* arsenopyrite-type RuSbS: WC electron effective mass 0.63 electron masses
* monoclinic Mo-Cu compound MoCu5 (space group Cm): DFT (LDA) formation energy 0.2 eV per atom
* orthorhombic Pt8Ge3Si (space group Pmm2): LAK density of states within about 0.4 eV of the Fermi level 0.353 states/eV per atom
* tetragonal indium gallium arsenide InGa2As3 (space group I-4m2), +1.6% biaxial strain in the (001) plane: DFT (PBEsol) volume 25 Å³ per atom
* rutile-type ZrO2, +1% biaxial strain in the (001) plane: DFT (PBEsol) (remark: without LO-TO splitting) highest zone-center phonon 752 cm⁻¹; vs experiment: unstrained ZrO2 (monoclinic, P21/c): highest zone-centre phonon 757 cm⁻¹ (highest Raman-active mode, Raman spectroscopy)
* orthorhombic calcium nickel molybdenum oxide Ca4NiMoO8 (space group Cmmm): PBE+U lattice constant a 5.442 Å, lattice constant b 12.14 Å, lattice constant c 5.446 Å
* cubic Mo-Co compound Mo2Co (space group Fm-3m), at 16 GPa: rev-vdW-DF2 volume 15 Å³ per atom
* HgZnOS (space group P3m1): DFT (PBE) density of states within about 0.2 eV of the Fermi level 0.171 states/eV per atom, mean Fermi velocity 1.902 10⁵ m/s
* tetragonal ZrGeO4 (space group P-4m2), on the lattice of ZrHfO4: HSE06@PBE calculated smallest direct gap 1.520 eV
* rhombohedral MgSiN2 (space group R3m), +3% biaxial strain in the (0001) plane, other dimensions held: SevenNet-0 (machine-learned potential) (remark: without LO-TO splitting) highest zone-center phonon 1024 cm⁻¹; vs experiment: unstrained MgSiN2 (wurtzite-derived orthorhombic, Pna21): highest zone-centre phonon 1026 cm⁻¹ (powder, Raman)
* monoclinic tantalum niobium oxide TaNbO5 (space group P2_1/m), -3.6% uniaxial strain along [010]: DFT (PBEsol) calculated band gap 2.3 eV
* rhombohedral SnSi4Ge5 (space group R3m): MACE-MPA-0 (machine-learned potential) lowest optical phonon at the zone centre (negative if imaginary) 44.14 cm⁻¹
* SmSI-type HfNCl: optB88-vdW (remark: without LO-TO splitting) highest zone-center phonon 618 cm⁻¹; vs experiment: highest zone-centre phonon 633 cm⁻¹ (Raman spectroscopy)
* hexagonal ReSTe (space group P-6m2): PBE+D3(BJ) lattice constant a 3.296 Å, lattice constant c 12.72 Å, density 9.601 g/cm³, mean distance to the nearest neighbour 2.552 Å
* tetragonal strontium zirconium oxide Sr3Zr2O7 (space group I4/mmm): DFT (r2SCAN) lattice constant a 4.138 Å, lattice constant c 20.96 Å, density 5.157 g/cm³, mean distance to the nearest neighbour 2.199 Å
* monoclinic chromium tungsten molybdenum nitride Cr2WMoN4 (space group Cm), -2.4% biaxial strain in the (100) plane: DFT (PBE) longest distance from W to its first shell of neighbours 2.129 Å, strain normal to the (100) plane 1.420 %
* TiSiC2 (space group P3m1), -0.5% uniaxial strain along [0001]: DFT (PBE) energy relative to the unstrained cell 0.133 meV/atom, uniaxial stress, positive in tension -0.722 GPa
* LiYZn6P5 (space group I4mm): DFT (PBE) density 4.370 g/cm³, mean distance to the nearest neighbour 2.533 Å, lattice constant a 3.874 Å, lattice constant c 32.56 Å, mean distance from the Li site to its 20 nearest neighbours 3.672 Å
* rhombohedral PbSi3CGe3 (space group R3m), at 6 GPa: DFT (r2SCAN) volume 19 Å³ per atom
* Al2PSb (space group R3m): DFT (r2SCAN) volume 25 Å³ per atom
* tin sulfide SnS2, nanosheet: DFT (PBEsol) lattice constant a 3.646 Å, mean distance to the nearest neighbour 2.570 Å, height between the outermost atoms 2.948 Å
* SnNbS4 (space group P3m1): SevenNet-l3i5 (machine-learned potential) (remark: doubtful: it includes the strain energy of another functional's geometry) formation energy -0.6 eV per atom
* ferroelectric LiTaO3 (space group R3c), +2.4% biaxial strain in the (11-20) plane, other dimensions held: DFT (PBEsol) energy relative to the unstrained cell 11.28 meV/atom, mean in-plane stress, positive in tension 7.022 GPa
* 2H-MoTe2, +1% biaxial strain in the (0001) plane: DFT (LDA) volume 25 Å³ per atom; vs experiment: unstrained MoTe2 (P63/mmc): volume 24.96 Å³/atom (diffraction)
* chalcopyrite CuGaSe2: PBE0 calculated smallest direct gap 1.971 eV; vs experiment: band gap 1.68 eV (chalcopyrite)
* TaPO5 (space group C2/c): LAK volume 13 Å³ per atom; vs experiment: TaPO5 (P21/c): volume 14.08 Å³/atom (diffraction)
* monoclinic In3GaP2As2 (space group Cm), -1.6% biaxial strain in the (010) plane: WC energy relative to the unstrained cell 5.115 meV/atom, mean in-plane stress, positive in tension -2.043 GPa
* tetragonal strontium titanium tin oxide Sr2TiSnO6 (space group P4mm): DFT (LDA) (remark: doubtful) hole mass (harmonic mean over directions) 1.078 m_e
* GeBiSbS4 (space group I-4m2): DFT (PBEsol) lattice constant a 5.483 Å, lattice constant c 10.75 Å, density 5.462 g/cm³, mean distance to the nearest neighbour 2.705 Å, shortest distance from Bi to its first shell of neighbours 2.741 Å, longest distance from Bi to its first shell of neighbours 2.775 Å
* Hf2ZrS2Se4 (space group Cm), at 8 GPa: r2SCAN+D3(BJ) longest distance from Zr to its first shell of neighbours 2.661 Å, change in volume -13.64 %
* monoclinic tantalum niobium nitride TaNbN2 (space group C2/m): DFT (PBE) density of states within about 0.2 eV of the Fermi level 0.361 states/eV per atom
* CsCl-type TiNi, at 7.5 GPa: rSCAN density of states within about 0.2 eV of the Fermi level 1.174 states/eV per atom, mean Fermi velocity 3.872 10⁵ m/s